Calculated properties

According to PBE+D4, CdHg2Te3 (C2) (-0.75% uniaxial strain along [100]) has a calculated band gap of 0.5 eV. At the DFT-PBE level, TiMo2SnS8 (C2/m) (+1.6% biaxial strain in the (001) plane) shows a calculated band gap of 0.0 eV. According to DFT-PBEsol, La2NiSiTe6 (P4/mmm) has a calculated band gap of 0.0 eV. At the PBE0@PBE level, ordered GaP0.5As0.5 (P3m1) (+1.5% biaxial strain in the (0001) plane) shows a calculated band gap of 2.0 eV. Experiment gives unstrained GaP0.5As0.5 (alloy, F-43m) a band gap of 2.05 eV. According to optB88-vdW, ordered Hf0.5Ti0.5O2 (Pmn2_1) has a calculated band gap of 2.0 eV. When Hf0.5Ti0.5O2 (orthorhombic, Pbcn) is measured, the optical gap is 3.42 eV (film, as deposited, indirect allowed transition, XPS Hf:Ti 0.48:0.52, optical absorption). According to DFT-PBEsol, Ta3WC4 (R-3m) has a calculated band gap of 0.0 eV. According to PBEsol0, MgZn2Te3 (Cm) (+2% uniaxial strain along [100]) has a calculated band gap of 2.7 eV. According to DFT (LDA), ordered Ge0.25Si0.75O2 (C2) (-0.8% uniaxial strain along [100]) has a calculated band gap of 4.5 eV. At the DFT-PBEsol level, ordered Hf0.25Ti0.25Zr0.5O2 (I-42m) (-0.75% biaxial strain in the (110) plane) shows a calculated band gap of 3.4 eV. At the rSCAN level, wurtzite GeC shows a calculated band gap of 2.7 eV. At the HSE06@PBE level, ordered Cd0.5Hg0.5Se (C2) shows a calculated band gap of 0.8 eV. At the HSE06+D4 level, 3R-AgInO2 (-3.6% biaxial strain in the (10-10) plane, other dimensions held) shows a calculated band gap of 1.9 eV. Experimentally, unstrained AgInO2 (α, delafossite, R-3m) has a band gap of 1.9 eV. At the rev-vdW-DF2 level, YNbSe2Te2 (P-6m2) (at 4 GPa) shows a calculated band gap of 0.0 eV. According to DFT-r2SCAN, GaBN2 (Pmm2) has a calculated band gap of 2.7 eV. At the DFT-PBEsol level, Ru5NiGe3Si3 (Imm2) (+0.8% uniaxial strain along [010]) shows a calculated band gap of 0.0 eV. According to PBE+D3, Zn3Bi (I4/mmm) has a calculated band gap of 0.0 eV. At the DFT-PBE level, InBN2 (P3m1) (at 4 GPa) shows a calculated band gap of 0.8 eV. At the HSE06@PBE level, Cs2AuGaCl6 (Pmn2_1) (at 4 GPa) shows a calculated band gap of 2.2 eV. According to DFT (LDA), InGa3As4 (Amm2) (+1.5% biaxial strain in the (001) plane) (remark: doubtful: the gap is so narrow that the bands may be crossed or inverted) has a calculated band gap of 0.0 eV. In the lab, In0.25Ga0.75As (alloy, F-43m) shows a band gap of 1.18 eV (film, strained on GaAs, optical measurement). According to HSE06@PBE, ordered In0.5Ga0.5N (P6_3mc) has a calculated band gap of 1.3 eV. As measured, In0.5Ga0.5N (alloy, wurtzite, P63mc) has a band gap of 1.75 eV (film, 295 K, optical absorption). According to DFT-PBEsol, ordered Hf0.25Zr0.75O2 (C2/m) (-4.5% uniaxial strain along [010], other dimensions held) has a calculated band gap of 3.6 eV. At the DFT-HSE06 level, an isolated sheet of ZrSe2 shows a calculated band gap of 1.0 eV. According to DFT-HSE06, a sheet of SnGeSb4Te8 (+0.8% uniaxial strain in its plane, at right angles to a shortest lattice vector) (remark: doubtful: the k-points may have missed a band edge, or a crossing of bands) has a calculated band gap of 0.3 eV. According to DFT-PBE, KBiNb2O6 (Amm2) has a calculated band gap of 0.0 eV. According to DFT-HSE06, Ga4PAs2Sb (P3m1) (remark: doubtful: the step to a band edge, which was taken from another method's bands, may not hold here) has a calculated band gap of 0.0 eV. According to GLLB-SC, PbFCl-type ZrOS has a calculated band gap of 1.8 eV. At the GLLB-SC level, an isolated sheet of ZrAsBr (+1.2% uniaxial strain in its plane, at right angles to a shortest lattice vector) shows a calculated band gap of 2.8 eV. According to DFT (LDA), LuNbSe4 (P-6m2) has a calculated band gap of 0.0 eV. At the RPBE level, HfZrO4 (Cmmm) shows a calculated band gap of 3.5 eV. According to BLYP, Al5GaN6 (P4/mmm) (on the lattice of Al5InN6) has a calculated band gap of 2.0 eV. According to DFT (LDA), rock-salt TiN (Fm-3m) (+2% uniaxial strain along [001], other dimensions held) has a calculated band gap of 0.0 eV. In experiments on unstrained TiN (rock-salt (B1), Fm-3m), the band gap is 0 eV (a metal, no gap). At the HSE06@PBE level, Al3As2Sb (C222_1) shows a calculated band gap of 1.9 eV.